[WC] W2RuPt (Pmmm, #47): DOS within ~0.2 eV of E_F = 0.579 states/eV per atom, mean Fermi velocity ⟨v_F⟩ = 5.080 10⁵ m/s
[r2SCAN] InGaPAs (Pmn21): calculated minimum direct band gap = 0.943 eV
[r2SCAN] tetragonal HfO2, +0.8% [110] uniaxial strain (remark: doubtful): hole effective mass (harmonic mean over directions) = 1.567 m_e
[r2SCAN+D3(BJ)] C6H18N8O6S2 (P-1), -2.4% biaxial strain in the (001) plane (remark: doubtful): hole effective mass (harmonic mean over directions) = 5.936 m_e
[HSE06] Al2Te3 (I4_1md, #109), uniaxial [110] strain of +3.6%, laterally clamped: calculated E_g = 2.5 eV; vs lab value: unstrained Al2Te3 (phase not stated): band gap 2.4 eV
[rev-vdW-DF2] AlPSnS (P3m1, #156): lowest Γ-point phonon frequency excluding acoustic modes (imaginary reported as negative) = 68.86 1/cm
[r2SCAN] Be2Zn3Se5 (R3m, #160): E_form = -0.8 eV atom⁻¹
[optPBE-vdW] C17H22B10 (P-1), at 1 GPa: V/N = 9 Å3/atom; vs lab value: C17H22B10 (P-1) at ambient pressure: volume 9.63 Å³/atom (293 K, diffraction)
[vdW-DF-cx] Al2B3As3Sb2 (Imm2, #44), +3% [010] uniaxial strain: DOS within ~0.2 eV of E_F = 0.112 states/eV per atom
[PBEsol] Cu6SnMoS8 (F-43m, #216): V/N = 19 Å3/atom
[PET-OMat-S+D3(BJ) (machine-learned potential)] Na2La2SbCl5 (I4/mmm): E_form = -1.9 eV atom⁻¹
[HSE06] SrMoWS6 (C2/c): E_form = -0.8 eV atom⁻¹
[PET-OMat-S (machine-learned potential)] TiCu4Al3 (P4/mmm, #123) (remark: doubtful: it relaxed to a cell whose proportions differ from the given one's by over 8%): isotropic shear modulus μ (Hill approximation) = 40.14 GPa, Hill Young's modulus E_H = 108.5 GPa, elastic modulus C11 = 148.4 GPa, elastic modulus C12 = 112.1 GPa, elastic modulus C13 = 113.2 GPa, elastic modulus C33 = 129.4 GPa
[PBEsol] TaRuCo2 (P4/mmm, #123), -1.2% [100] uniaxial strain (remark: without LO-TO splitting): ω_max(Γ) = 245 1/cm
[PBEsol] A15 V3Au: V/N = 14 Å3/atom; vs lab value: V3Au (Pm-3m): volume 15.57 Å³/atom (diffraction)
[PET-OMat-S (machine-learned potential)] Ta2W3Ru4 (P-3m1, #164): E_form = 0.0 eV atom⁻¹